theta-TaN (P6̄m2) was studied in GGA-PBEsol, where its electronic density of states near the Fermi level (within about 0.2 eV) equals 0.036 states/eV per atom.
Within LDA, face-centered cubic Co is found to have an electronic density of states at the Fermi level N(E_F) of 1.140 states/eV per atom, an average Fermi velocity of 3.868 10⁵ m/s, a spin polarisation in the vicinity of the Fermi level of -73.56 %, a Voigt–Reuss–Hill shear modulus of 128.2 GPa, an aggregate Young's modulus Y (VRH) of 330.8 GPa and an elastic stiffness coefficient c11 of 364.1 GPa. In the lab, Co (Fm-3m) shows a Young's modulus of 199.7 GPa (β (fcc), 298 K) and a C11 of 225 GPa (298 K). In the lab, Co (P63/mmc) shows a shear modulus of 77.47 GPa (polycrystal, averaged literature data, extrapolated to 0 K with empirical linear temperature law).
vacancy-ordered double perovskite Cs2PbCl6 (Fm-3m) (+0.75% uniaxial strain along [111]) was studied in GGA-PBE, where its computed smallest direct gap equals 1.411 eV.
Within LDA, trigonal Te (P3₁21) (+1.2% biaxial strain in the (0001) plane) is found to have an E_strain of 0.834 meV per atom and a mean in-plane stress σ_∥ (positive = tensile) of 0.524 GPa.
Within r²SCANh, rock-salt ScN (Fm-3m) (+3.6% biaxial strain in the (001) plane) is found to have a computed smallest direct gap of 2.004 eV. Experimentally, unstrained ScN (rock-salt, Fm-3m) has a smallest direct gap of 2.1 eV.
KGdAsP (P2₁2₁2₁) was studied in PBE+U, where its maximum local spin moment equals 6.910 Bohr magnetons.
Within SevenNet-0 (machine-learned potential), In₃Ga₃As₅Sb (Pm) (+0.75% shear strain between [001] and [010]) is found to have an E_strain of 0.083 meV per atom and a τ of 0.127 GPa.
Fe₃Co₁₀Pt (P3m1) was studied in EAM (force field), where its frequency of the lowest Γ-point optical mode (negative values denote imaginary frequencies) equals 25.97 cm⁻¹.
Within GGA-PBEsol, Ga₅AlP₆ (Cm) is found to have a ρ of 3.854 g/cm³, a mean nearest-neighbour distance of 2.353 angstrom, a lattice parameter a of 14.28 angstrom, a cell parameter along the b axis of 3.840 angstrom, a length of lattice vector c of 9.170 angstrom and an interaxial angle β in the conventional cell of 105.9 °.
Within GGA-PBE, TaWSi₄ (C2/m) (-3% uniaxial strain along [100]) is found to have a volume per atom of 13.9 A^3/atom.
LuBiAl₂O₆ (P4/mmm) was studied in GGA-PBE, where its lattice parameter a equals 5.289 angstrom, its length of lattice vector c equals 3.728 angstrom, its ρ equals 8.502 g/cm³, its mean nearest-neighbour distance equals 2.019 angstrom, its smallest first-neighbour distance of oxygen equals 1.864 angstrom and its largest O–ligand distance in the first coordination shell equals 1.871 angstrom.
CuAu-type InGaAs₂ was studied in vdW-DF2, where its frequency of the lowest Γ-point optical mode (negative values denote imaginary frequencies) equals 52.49 cm⁻¹.